La3YO8 (Cm)
functional: r2SCAN
E_f: -3.1 eV atom⁻¹

Al7N2P5 (R3m)
functional: PBEsol
mean atomic volume: 17 Å^3/atom

ScPd2Sb (I4/mmm)
functional: r2SCAN
crystallographic density D_x: 8.902 g/cc
mean nearest-neighbour distance: 2.876 Å
unit-cell edge length a: 4.316 Å
c: 7.602 Å
Pd-site bond length averaged over the 12 nearest neighbours: 2.934 Å

Ti3ZnAl2 (P4/mmm)
functional: HSE06
density of states N(E) averaged over approximately E_F ± 0.4 eV: 0.634 states/eV per atom

ZrTi2VGe2 (P4mm)
functional: r2SCAN
basal-plane ρ_e-ph at room temperature: 40.44 μΩ·cm
phonon resistivity ρ_ph parallel to c at room temperature: 117.9 μΩ·cm
total EPC strength λ: 0.526
mean free path l_e of conduction electrons at room temperature: 2.484 nm

Sc4PtIr3 (I4/mmm)
functional: PBEsol
density of states N(E) averaged over approximately E_F ± 0.2 eV: 0.369 states/eV per atom
shear modulus (VRH average): 58.87 GPa
polycrystalline Young's modulus (Hill): 158.7 GPa
elastic stiffness c11: 253.4 GPa
elastic stiffness c12: 104.6 GPa
elastic stiffness c13: 158.8 GPa

LiCa4B3N6 (Im-3m)
functional: PBEsol
orientationally averaged electronic relative permittivity ε_r,∞: 4.532
n_avg (long-wavelength limit, mean over directions): 2.129
optical birefringence (extraordinary minus ordinary): 0.000

SrNiTeO6 (P312), +1.2% biaxial strain in the (0001) plane
functional: r2SCAN+rVV10
E(ε) − E(0): 3.282 meV atom⁻¹
mean in-plane stress (negative in compression): 3.328 GPa

CrW3Sb8 (P422)
functional: MACE-MPA-0 (machine-learned potential)
remark: not the ground state
bulk elastic modulus: 121 GPa

ordered Al1.5Ga0.5S3 (P1)
functional: WC
E_f: -1.0 eV atom⁻¹

Ga2B2P3Sb (R3m)
functional: r2SCAN
E_f: -0.2 eV atom⁻¹

CsKIn2O2 (Cm)
functional: HSE06
transverse elastic wave velocity in the polycrystal: 1.598 km/s
Debye temperature from elastic constants: 177.9 K

Na2LiAc3Sb3H3 (R32)
functional: r2SCAN
electron effective mass m*: 0.28 mₑ

Sn4SSe2Te (P4mm)
functional: r2SCAN
lowest q = 0 optical phonon frequency ν_opt (minus sign if imaginary): -105.1 1/cm

Ru2Pt (P63/mmc)
functional: r2SCAN
ρ_0λ along c: 5.535 10⁻¹⁶ Ω m²

Ba2SrPbPt2O6 (Cm), +0.8% biaxial strain in the (010) plane
functional: HSE06
calculated electronic band gap: 1.9 eV

Na2MnSnI6 (R3)
functional: LDA
electron effective mass m*: 0.80 mₑ

ScGeSbTe4 (R3m), +1.5% biaxial strain in the (0001) plane
functional: r2SCAN+SOC
density of states N(E) averaged over approximately E_F ± 0.2 eV: 0.050 states/eV per atom

CsBeBrCl2 (Cc), -1.2% [100] uniaxial strain
functional: PBEsol
remark: without LO-TO splitting
highest Γ-point phonon frequency: 602 1/cm

Ta2WMoAs4 (Amm2)
functional: r2SCAN
mean atomic volume: 17 Å^3/atom

KNaSr2Br6 (R3)
functional: PBEsol
lowest q = 0 optical phonon frequency ν_opt (minus sign if imaginary): 41.95 1/cm
orientationally averaged electronic relative permittivity ε_r,∞: 2.865
n_avg (long-wavelength limit, mean over directions): 1.693
optical birefringence (extraordinary minus ordinary): -0.002

Sr2In2PAs (P-6m2)
functional: HSE06
E_f: -0.5 eV atom⁻¹

SrSnO3 (Cmcm), under uniaxial strain of +1.6% in the [100] direction, other dimensions fixed
functional: r2SCAN
lowest q = 0 optical phonon frequency ν_opt (minus sign if imaginary): 91.45 1/cm
orientationally averaged electronic relative permittivity ε_r,∞: 3.979
n_avg (long-wavelength limit, mean over directions): 1.995

MoO2I2 (C2/c)
functional: r2SCAN+rVV10
crystallographic density D_x: 5.136 g/cc
mean nearest-neighbour distance: 2.147 Å
unit-cell edge length a: 17.23 Å
unit-cell edge length b: 3.955 Å
c: 7.417 Å
cell angle beta (conventional cell): 102.4 °

PdZn2 (Fm-3m)
functional: r2SCAN
remark: without LO-TO splitting
highest Γ-point phonon frequency: 185 1/cm

ordered Mg0.4Cd0.6Te (I-4m2)
functional: HSE12
calculated electronic band gap: 2.4 eV
measured: Mg0.4Cd0.6Te (alloy, F-43m): band gap 2.35 eV (film, 5 K)

Sc3In3Al2N8 (P2/m)
functional: PBEsol
shear modulus (VRH average): 123.3 GPa
polycrystalline Young's modulus (Hill): 308.7 GPa
maximum zone-centre phonon frequency ω_max of the modelled cell: 654.6 1/cm
Voigt-Reuss-Hill Poisson ratio ν_VRH: 0.251
longitudinal acoustic velocity (polycrystalline average): 7.817 km/s
transverse elastic wave velocity in the polycrystal: 4.505 km/s

Zn2Cd2SeS2Te (Cm)
functional: PET-OMat-S (machine-learned potential)
shear modulus (VRH average): 19.54 GPa
polycrystalline Young's modulus (Hill): 51.83 GPa
maximum zone-centre phonon frequency ω_max of the modelled cell: 262.4 1/cm
ΔE_mix vs. Cm Zn4SeS2Te and Cm Cd4SeS2Te: 3.077 meV atom⁻¹
Voigt-Reuss-Hill Poisson ratio ν_VRH: 0.326
longitudinal acoustic velocity (polycrystalline average): 3.916 km/s

Be4S3O (Cm)
functional: PBEsol
mean separation ⟨d⟩ between oxygen and its 4 closest neighbors: 1.788 Å
mean separation ⟨d⟩ between sulfur and its 4 closest neighbors: 2.075 Å

TaPt2 (Cmcm)
functional: r2SCAN
E_f: -0.8 eV atom⁻¹

ordered Mg0.5Hg0.5S (Cm)
functional: r2SCAN
remark: doubtful
hole effective mass (harmonic mean over directions): 1.184 mₑ

Rh4Sn3Pb5 (P-43m), +2.4% uniaxial strain along [110]
functional: AM05
E(ε) − E(0): 1.733 meV atom⁻¹
uniaxial normal stress (compression negative): 1.261 GPa